DFT results

* tetragonal Hf24ZrGe7O64 (P-42m, #111): r2SCAN mean atomic volume 11 Å3/atom
* CaIn (I4/mmm): r²SCAN+rVV10 mean atomic volume 28 Å3/atom
* triclinic Sr7W16SbO48 (P1, #1): r²SCAN+U mean atomic volume 14 Å3/atom
* Ba2Nb5O9 (P4/mmm): r²SCAN+rVV10 mean atomic volume 13 Å3/atom; vs experiment: volume = 13.29 Å³/atom (diffraction)
* tetragonal MnBe3 (P4/mmm, #123): r2SCAN mean atomic volume 9 Å3/atom
* trigonal In3Ge2Se6 (P312, #149), NM calculation: HSE06+D3 mean atomic volume 28 Å3/atom
* Sc8RePt2 (C2/m): r2SCAN mean atomic volume 21 Å3/atom
* hexagonal HoRh3B2 (P6/mmm, #191): r2SCAN mean atomic volume 13 Å3/atom
* LaNi2PtB (Imma): r2SCAN mean atomic volume 16 Å3/atom
* monoclinic SrRh3P2 (C2/m, #12): r2SCAN mean atomic volume 16 Å3/atom
* Y12Cu5Bi (Immm): r2SCAN mean atomic volume 26 Å3/atom
* ScSI (Pmmn): optB86b-vdW mean atomic volume 29 Å3/atom
* tetragonal Ga(NO2)(NO3)4 (I-4, #82): HSE06+D3 mean atomic volume 13 Å3/atom; vs experiment: Ga(NO2)(NO3)4 (C2): volume = 12.78 Å³/atom (173 K, diffraction)
* LiW11Mo4 (Pm), no spin: r2SCAN mean atomic volume 16 Å3/atom
* monoclinic LaSiTe3 (P2_1/c, #14): r²SCAN+rVV10 mean atomic volume 32 Å3/atom
* triclinic Y3GaO6 (P-1, #2), NM calculation: r2SCAN mean atomic volume 13 Å3/atom
* orthorhombic BiAsS3 (Pnma, #62): r2SCAN mean atomic volume 25 Å3/atom
* orthorhombic Fe48Sn15As (Fmm2, #42): r2SCAN mean atomic volume 14 Å3/atom
* monoclinic TbP3S6 (P2_1/m, #11): r²SCAN+rVV10 mean atomic volume 22 Å3/atom
* Ac2Ir3Ga5 (Ibam): r2SCAN mean atomic volume 20 Å3/atom
* monoclinic Sc6Sb5Se (C2/m, #12): r2SCAN mean atomic volume 25 Å3/atom
* cubic Sm3Au3Bi4 (I-43d, #220): HSE06+D3 mean atomic volume 25 Å3/atom
* monoclinic GeSiSe3 (P2_1/c, #14): rev-vdW-DF2 mean atomic volume 26 Å3/atom
* triclinic CuGe15Te8Se8 (P1, #1): r2SCAN mean atomic volume 26 Å3/atom